Computed values

HSE06 gives AlGaBaSe₄ (P4/nbm) (-0.75% biaxial strain in the (001) plane) (remark: without LO-TO splitting) a highest-frequency Γ mode without LO–TO splitting of 402 cm⁻¹. r²SCAN predicts that AuNi₃Fe₂ (P4/mmm) (remark: doubtful: it relaxed to a cell whose proportions differ from the given one's by over 8%) has a polycrystalline shear wave velocity of 1.878 km/s and a Θ_D (elastic) of 274.0 K. r²SCAN predicts that CoPS (Pmn2₁) (-2% uniaxial strain along [100]) has an atomic volume of 13.3 Å³/atom. r²SCAN predicts that NiRuP (P6̄2m) has an atomic volume of 11.6 Å³/atom. r²SCAN predicts that SnTiO₄ (I4̄m2) has an atomic volume of 12.7 Å³/atom. AM05 predicts that MgNb2O5 (Cmcm) has a computed bandgap energy of 0.00 eV. PBEsol+SOC predicts that Au₂CeSi₂ (I4/mmm) has a DOS near E_F (about ±0.2 eV) of 1.716 states/eV per atom, a maximum site-projected spin moment of 0.499 μ_B and a largest orbital moment magnitude on any atom of 0.484 μ_B. In experiments on Au2CeSi2 (I4/mmm), the ordered moment is 1.29 μB (for Ce, 5 K, ordered moment of the A-type antiferromagnet). HSE06 gives PtPbZrS₆ (P3m1) (on the lattice of ZrSnPtS6) a computed direct band gap of 1.631 eV.